Simulation summary

| Compound | Symmetry | System | Method | Remark | Calculated bandgap energy [eV] | experiment |
|---|---|---|---|---|---|---|
| W2Ni3Si Laves phase | - | -1% uniaxial strain along [0001] | PBEsol | - | 0.00 | - |
| Ge5Si3 | Cm, no. 8 | +4.5% uniaxial strain along [100] | HSE06@PBE | - | 0.64 | - |
| Bi3AlO6 | R3 | +3% biaxial strain in the (0001) plane, other dimensions held | PBE0@PBE | - | 4.09 | - |
| Sn3Se4Te2 | P-3m1, no. 164 | +2% biaxial strain in the (0001) plane, other dimensions held | r2SCAN | - | 0.00 | - |
| chalcopyrite-type LiPN2 | - | -1.5% biaxial strain in the (001) plane, other dimensions held | HSE06@PBE | - | 5.07 | - |
| MoNbSi2 | R-3m, no. 166 | on the lattice of TaNbSi2 | revTPSS | - | 0.00 | - |
| elpasolite caesium lithium yttrium chloride | Fm-3m, no. 225 | +2% uniaxial strain along [110] | GW (G₀W₀@PBE) | - | 7.73 | unstrained Cs2LiYCl6 (Fm-3m): band gap = 7.5 eV (estimate from optical spectroscopy) |
| InGaN2 | P3m1, no. 156 | +2.4% shear strain between [0001] and [1-100] | PW91 | - | 0.37 | In0.5Ga0.5N (alloy, wurtzite, P63mc): band gap = 1.75 eV (film, 295 K, optical absorption) |
| α-aluminium trifluoride | - | - | PBE0@PBE | - | 10.70 | band gap = 11.0 eV (approximate value) |
| 3R-tungsten(IV) sulfide | R3m, no. 160 | at 0.5 GPa | HSE06@PBE | - | 1.30 | WS2 (3R, R3m) at ambient pressure: optical gap = 2.07 eV |
| Sr2AlSbO6 | Fm-3m | +1.5% uniaxial strain along [110] | HSE06@PBE | - | 3.52 | - |
| Mg2CdZn5Se8 | R3m | - | PBE | - | 0.96 | - |
| rutile germanium(IV) oxide | - | at 16 GPa | LDA | - | 2.63 | GeO2 (rutile, P42/mnm) at ambient pressure: band gap = 4.6 eV |
| titanium(I) fluoride | P6_3/mmc, no. 194 | at 10 GPa | r2SCAN | - | 0.00 | - |
| MgHg2CoO4 | Cm | - | HSEsol | - | 0.00 | - |
| fluorite ceric oxide | - | +1.5% biaxial strain in the (111) plane, other dimensions held | PBEsol | - | 1.88 | unstrained CeO2 (Fm-3m): band gap = 3.2 eV (approximate value) |
| HfSnSi2O8 | I-4m2, no. 119 | on the lattice of HfGeSi2O8 | PBE | - | 3.24 | - |
| La2ScAlO6 | P4/mmm, no. 123 | - | rSCAN | - | 3.32 | - |
| polar orthorhombic hafnium(IV) oxide | Pca2_1, no. 29 | -1.6% uniaxial strain along [010] | HSE06@PBE | - | 6.32 | unstrained HfO2 (monoclinic, P21/c): band gap = 5.7 eV |
| beta-trilithium nitride | - | - | HSE06@PBE | - | 2.31 | Li3N (P6/mmm): band gap = 2.2 eV (300 K) |
| TiCo2Al2 | I4/mmm, no. 139 | +2% biaxial strain in the (001) plane | PBE | - | 0.00 | - |
| bromine(III) fluoride | Cmc2_1, no. 36 | +1% biaxial strain in the (001) plane, other dimensions held | vdW-DF-C09 | doubtful: it relaxed to a cell whose proportions differ from the given one's by over 8% | 1.73 | - |
| zirconium orthogermanate | I-4m2, no. 119 | - | GW (G₀W₀@PBE) | - | 4.88 | - |
| PtPdSe2S2 | P2_1, no. 4 | +3% uniaxial strain along [100] | rev-vdW-DF2 | - | 0.00 | - |